First-principles data

According to DFT-r2SCAN, P substituting for Se in Y3Sb2Se (P-3m1) (1 in 4) has a lattice constant a of 4.283 Å, a lattice constant c of 10.49 Å, a mean distance from the doped site to its 6 nearest neighbours of 2.888 Å and a change in volume per atom of -0.498 %. At the DFT-r2SCAN level, the neutral point defect B_{i} in CsCl-type LaTl (32 atoms per supercell) shows a density of states within about 0.4 eV of the Fermi level of 0.764 states/eV per atom. At the r2SCAN+D3(BJ) level, Rh substituting for Ta in 2H-TaS2 (P63/mmc) (1 in 8) shows a lattice constant a of 3.303 Å, a lattice constant c of 12.06 Å, a mean distance from the doped site to its 6 nearest neighbours of 2.431 Å and a change in volume per atom of -1.211 %. At the r2SCAN+D3(BJ) level, the (11-20) surface of HfTaCN (No. 156) (d_slab = 4.6 Å) shows a surface energy of 3.60 J/m2. At the PET-MAD-S 1.6 (machine-learned potential) level, LaAu2GaSi (P4/nmm) shows an elastic constant C44 of 55.56 GPa, a Poisson's ratio (Hill average) of 0.315, a longitudinal speed of sound in a polycrystal of 3.909 km/s, a transverse speed of sound in a polycrystal of 2.033 km/s and an elastic Debye temperature of 249.6 K. According to DFT-r2SCAN, the (110) surface of MgHf2Ir3 (No. 123) (d_slab = 6.7 Å) (remark: doubtful) has a density of states within about 0.2 eV of the Fermi level of 0.547 states/eV per atom. At the DFT-PBEsol level, tetragonal triuranium silicide shows a volume of 18.4 Å³/atom. When it is measured, the volume is 19.77 Å³/atom (diffraction). At the DFT-r2SCAN level, FeBiO4 (No. 65) shows a longitudinal speed of sound in a polycrystal of 6.059 km/s, a transverse speed of sound in a polycrystal of 3.187 km/s and an elastic Debye temperature of 462.1 K.